crystal & symmetry & system & experiment & functional & remark & result \\
\hline
YSc2Zn & P4mm, tetragonal & neutral H interstitial (H(i)), supercell size: 32 atoms, reference: pure elements & - & DFT-PBEsol & - & energy of formation -1.15 eV \\
Ca4PbTe5 (001) surface & I4/mmm, tetragonal & 15.8 Å thick film & - & r2SCAN+rVV10 & - & CBM depth below vacuum 2.88 eV \\
Fe3Al (100) surface & I4/mmm, tetragonal & 10.0 Å thick film & - & DFT (r2SCAN) & doubtful: it includes the strain energy of another functional's geometry & surface energy γ 2.13 J/m² \\
Ta2O5 & Pmmn, orthorhombic & Mn at the Ta position (Mn(Ta)), 12.5% Mn-doped & undoped Ta2O5 (Amm2): band gap = 4.0 eV (powder, diffuse reflectance) & hybrid DFT (HSE06) & - & calculated largest energy gap near the Fermi level 2.033 eV; calculated gap between the highest occupied and lowest unoccupied levels 2.033 eV; net spin magnetic moment per cell 2 μB; maximum local spin moment 2.631 μB \\